{"formula": "hexagonal AgSrP", "sg": "P6₃/mmc", "xc": "r2SCAN", "theoretical maximum bandgap in the neighbourhood of the Fermi energy [eV]": 0.593, "theoretical ε(lowest unoccupied) − ε(highest occupied) [eV]": 0.593}
{"formula": "orthorhombic Sn₄SeTe₃", "sg": "Cmmm", "xc": "revM06", "remark": "doubtful", "theoretical maximum bandgap in the neighbourhood of the Fermi energy [eV]": 1.004, "theoretical ε(lowest unoccupied) − ε(highest occupied) [eV]": 1.004}
{"formula": "orthorhombic ZnMg₂O₃", "sg": "Cmmm", "case": "substitutional Au on the Mg site (AuMg) (site 1 of 3), substitution level 1/16", "xc": "PBEsol", "remark": "doubtful", "theoretical maximum bandgap in the neighbourhood of the Fermi energy [eV]": 0.603}
{"formula": "trigonal TlCsTe", "sg": "P3m1", "case": "substitutional Hg on the Tl site (HgTl), substitution level 1/9", "xc": "GW (G₀W₀@r²SCAN)", "remark": "doubtful", "theoretical maximum bandgap in the neighbourhood of the Fermi energy [eV]": 0.985}
{"formula": "monoclinic RhGa₈Se₇", "sg": "C2/m", "case": "near configuration", "xc": "HSE06+D3(BJ)", "theoretical maximum bandgap in the neighbourhood of the Fermi energy [eV]": 0.209, "theoretical ε(lowest unoccupied) − ε(highest occupied) [eV]": 0.000}
{"formula": "orthorhombic AgCNS", "sg": "Pnnm", "xc": "TM", "remark": "doubtful: it relaxed to a cell whose proportions differ from the given one's by over 8%", "theoretical maximum bandgap in the neighbourhood of the Fermi energy [eV]": 2.420, "theoretical ε(lowest unoccupied) − ε(highest occupied) [eV]": 2.420, "measured": "AgCNS (C2/c): band gap = 3.4 eV (powder, nanostructure, diffuse reflectance)"}
{"formula": "Tl4PbTe3", "sg": "I4/mcm", "case": "Sb substituting for Te (10-fold site), 16.7% Sb", "xc": "HSE06", "theoretical maximum bandgap in the neighbourhood of the Fermi energy [eV]": 0.450, "theoretical ε(lowest unoccupied) − ε(highest occupied) [eV]": 0.000, "measured": "undoped Tl4PbTe3 (tetragonal, I4/mcm): band gap = 0.19 eV (single crystal, ellipsometry / UV-vis diffuse reflectance)"}
{"formula": "monoclinic Mo₄S₃Se₂Te₃", "sg": "Pm", "case": "substitutional Br on the Se site (BrSe) (site 2 of 2), substitution level 1/4", "xc": "HSE06", "theoretical maximum bandgap in the neighbourhood of the Fermi energy [eV]": 0.750, "theoretical ε(lowest unoccupied) − ε(highest occupied) [eV]": 0.000}
{"formula": "orthorhombic lithium manganese phosphate (LiMnPO₄)", "sg": "Cmcm", "xc": "DD-RSH-CAM", "remark": "not the ground state", "theoretical maximum bandgap in the neighbourhood of the Fermi energy [eV]": 7.237, "theoretical ε(lowest unoccupied) − ε(highest occupied) [eV]": 7.237, "highest spin moment of any atom [μB]": 4.507, "measured": "LiMnPO4 (Pnma): ordered moment = 4.29 μB (for Mn)"}
{"formula": "beta-bismuth tantalate", "case": "substitutional Ga on the Bi site (GaBi) (site 1 of 2), substitution level 1/4", "xc": "HSE06", "theoretical maximum bandgap in the neighbourhood of the Fermi energy [eV]": 4.312, "theoretical ε(lowest unoccupied) − ε(highest occupied) [eV]": 4.312, "measured": "undoped BiTaO4 (P-1): band gap = 3.06 eV (powder, UV-vis diffuse reflectance)"}
{"formula": "rhombohedral ZnSc₂O₄", "sg": "R3m", "case": "substitutional S on the O site (SO) (site 2 of 4), substitution level 1/16", "xc": "PBEsol", "theoretical maximum bandgap in the neighbourhood of the Fermi energy [eV]": 2.682, "theoretical ε(lowest unoccupied) − ε(highest occupied) [eV]": 2.682}
{"formula": "Te4O9", "sg": "R-3", "case": "As substituting for Te (6-fold site), 1 in 8", "xc": "r2SCAN", "theoretical maximum bandgap in the neighbourhood of the Fermi energy [eV]": 2.645, "theoretical ε(lowest unoccupied) − ε(highest occupied) [eV]": 0.000}